GGA-PBEsol run on B20 RhGe (P213), (001) surface, 4.8 Å film finished: E_vac − E_F = 4.56 eV
GGA-PBEsol run on BaCoNiAs2 (I-4m2), (100) surface, 4.0 Å film finished: E_vac − E_F = 4.22 eV
PBE+D3(BJ) run on trigonal Te (P3121), (10-11) surface, 8.4 Å film finished: E_vac − E_F = 5.23 eV; vs experimental value: Te (P3121): work function = 4.8 eV (approximate value)
DFT-LDA run on ordered Mg0.75Cd0.25, thin (111)-oriented layer, about 8 Å thick, with Hg for the outermost Cd finished: E_vac − E_F = 4.04 eV
revPBE run on SnHgTi2 (1 1 0) (Pmmm), 7.3 Å film finished: E_vac − E_F = 4.05 eV
GGA-PBEsol run on copper monoxide (1 0 1) (P42/mmc), 5.0 Å film finished: E_vac − E_F = 5.59 eV; vs experimental value: CuO (C2/c): work function = 5.34 eV (photoelectric threshold of semiconductor, surface possibly not fully clean)
r2SCAN+D3(BJ) run on cubic tantalum(IV) carbide (1 1 0), 7.8 Å film finished: E_vac − E_F = 3.92 eV; vs experimental value: TaC (Fm-3m): work function = 3.8 eV
r2SCAN meta-GGA run on NiPdGe2 (0 1 0) (Pmc21), 17.8 Å film finished: E_vac − E_F = 4.29 eV
GGA-PBE run on LaScTe (P4/nmm), (100) surface, 6.7 Å film finished: E_vac − E_F = 3.05 eV
GGA-PBEsol run on TiLaGe2 (0 0 1) (Cmcm), 6.2 Å film finished: E_vac − E_F = 3.51 eV
GGA-PBE run on half-Heusler PbAuY (1 1 0), 7.1 Å film finished: E_vac − E_F = 3.72 eV
GGA-PBE run on Ru2Sb2TeS (0 0 1) (P21), 6.0 Å film finished: E_vac − E_F = 4.03 eV
rSCAN run on carbon, 2D sheet (remark: doubtful) finished: E_vac − E_F = 4.34 eV
GGA-PBE run on hafnium(III) nitride (10-10) (P63/mmc), 8.2 Å film finished: E_vac − E_F = 3.84 eV; vs experimental value: HfN (Fm-3m): work function = 3.7 eV
GGA-PBEsol run on Ag (Fm-3m), (001) surface, 4.1 Å film finished: E_vac − E_F = 4.58 eV; vs experimental value: work function = 4.64 eV (fcc, single crystal, (001) face)
DFT-LDA run on SnTi3S8 (P-3m1), 2D sheet, 1 layer finished: E_vac − E_F = 6.21 eV
GGA-PBE run on IrMn3 (0001) (P63/mmc), 4.0 Å film (remark: doubtful) finished: E_vac − E_F = 5.03 eV
WC run on Cu3Au-type Cu3Pt (1 1 1), 6.5 Å film finished: E_vac − E_F = 5.10 eV
DFT-LDA run on MnP-type nickel monosilicide (0 0 1), 11.2 Å film finished: E_vac − E_F = 4.50 eV; vs experimental value: NiSi (Pnma): work function = 4.84 eV (approximate value)
WC run on 2H-TaS2 (P63/mmc), sheet, 3 layers finished: E_vac − E_F = 6.04 eV; vs experimental value: TaS2 (P63/mmc): work function = 5.6 eV
GGA-PBE run on Y2AlSi2 (Immm), (100) surface, 4.1 Å film finished: E_vac − E_F = 3.57 eV
r2SCAN meta-GGA run on Ni3S2 (R32), (0001) surface, 4.8 Å film finished: E_vac − E_F = 5.40 eV
PBEsol+SOC run on molybdenum (1 1 1), 7.3 Å film finished: E_vac − E_F = 4.17 eV; vs experimental value: work function = 4.3 eV (single crystal, (111) face, thermionic emission)
GGA-PBE run on CrCS (1 0 0) (Pmn21), 5.8 Å film (remark: doubtful) finished: E_vac − E_F = 5.04 eV
GGA-PBE run on NbHf5N6 (1 0 0) (C2/m), 4.7 Å film finished: E_vac − E_F = 3.24 eV
vdW-DF-C09 run on InY2 (11-20) (P63/mmc), 10.6 Å film finished: E_vac − E_F = 3.04 eV
r2SCAN meta-GGA run on Ni2Ta, thin (110)-oriented layer, about 11 Å thick finished: E_vac − E_F = 4.81 eV
r2SCAN meta-GGA run on Ir3V (1 0 0) (I4/mmm), 7.6 Å film finished: E_vac − E_F = 5.02 eV
rSCAN run on moly disilicide, thin (001)-oriented layer, about 8 Å thick finished: E_vac − E_F = 4.61 eV
GGA-PBE run on L10 CuAu (1 1 0) (P4/mmm), 8.2 Å film finished: E_vac − E_F = 4.89 eV
GGA-PBEsol run on Zr2P2ClBr, Ge substituting for P (site 1 of 2) in a sheet, under -2% of biaxial strain in its plane, 12.5% Ge (remark: doubtful) finished: E_vac − E_F = 4.04 eV
GGA-PBE run on WV2C3 (10-10) (P-62c), 4.3 Å film finished: E_vac − E_F = 4.22 eV